Computed values

* Ta2NbN3 in P-62m: DFT (r2SCAN) bulk modulus B 351 GPa
* CdSe (cadmium selenide) in P4/nmm: HSEsol theoretical E_gap 1.6 eV [expt.: CdSe (hexagonal, P63mc): band gap = 1.7 eV]
* Cs2NaTaS4 in Cmc21: hybrid DFT (HSE06) theoretical E_gap 3.7 eV
* Hg3Al2Te6 in C2: hybrid DFT (HSE06) theoretical E_gap 1.3 eV
* TlCu2VO4 in P-421c: DFT-PBEsol average volume per atom 16 A^3/atom
* CsCuVF6 in C2/c: r²SCAN+U highest magnetic moment on any atom 1.49 μ_B, magnetisation μ_0M 0.00 T, energy gain of the FM state over the most stable alternative spin configuration -28 meV per magnetic atom
* PbBi2Se4 in R-3m: DFT (r2SCAN) net spin moment 0.0 μB per atom
* TiGa2 in I41/amd: DFT (r2SCAN) average volume per atom 15 A^3/atom
* MoCo2B4 in Immm: DFT-PBE average volume per atom 8 A^3/atom [expt.: volume = 8.34 Å³/atom (diffraction)]
* CrAsO4 (chromium arsenate) in P21/c: r²SCAN+U+rVV10 theoretical E_g (direct) 2.59 eV
* VTcI6 in P42/m: r²SCAN+rVV10 density 5.28 g/cm3, E_compound − E_competing phases 16 meV atom⁻¹, cohesive energy (E_coh) 3.01 eV atom⁻¹
* SiH3Cl (monochlorosilane) in Cmc21: optB86b-vdW density 1.39 g/cm3, E_compound − E_competing phases 9 meV atom⁻¹
* MoN (molybdenum mononitride) in P-6m2: DFT-PBEsol net spin moment 0.0 μB per atom
* Hg2BrCl in I4mm, gap: HSE06, wavelength: 589, thickness: 500: an independent-particle absorption spectrum (r²SCAN+rVV10, shifted to HSE06's gap) theoretical absorption onset relative to the band gap 0.75 eV, n(589 nm) 2.46, double refraction for 589 nm light 0.730
* LiGaSe2 in Pna21: r²SCAN+rVV10 net spin moment 0.0 μB per atom
* K2PtI6 (potassium hexaiodoplatinate) in Fm-3m: r²SCAN+rVV10 shear elastic modulus 7.2 GPa, Young's modulus (Y) 19 GPa